Computed values

Calculations on PbHg2Br2 in Pnma with r²SCAN+rVV10 yield a volume per atom of 30.3 Å^3/atom.
With r²SCAN+rVV10, we obtain for MnGeTe2 in R-3m a volume per atom of 25.3 Å^3/atom.
Calculations on Tl3CoCl5 in I4/mcm with r²SCAN+U+rVV10 yield a volume per atom of 27.2 Å^3/atom. When it is measured, the volume is 28.62 Å³/atom (diffraction).
With r²SCAN+rVV10, we obtain for Cs2TlRhF6 in #225 a volume per atom of 19.1 Å^3/atom.